According to r²SCAN, NiRhMnGe [F-43m, No. 216] (constrained to the MnRhNiSn lattice) has a calculated band gap of 0.0 eV.
According to r²SCAN, Na6ZnS4 [P63mc] has a calculated band gap of 2.8 eV. In the lab, it shows a band gap of 3.47 eV (diffuse reflectance).
According to HSE03, ZnHg4CdTe6 [Cm, No. 8] has a calculated band gap of 0.4 eV.
At the HSE03 level, 3R-silver indium oxide shows a calculated band gap of 1.4 eV. Measurements on it find a band gap of 2.1 eV (3-layer polytype, powder, diffuse reflectance).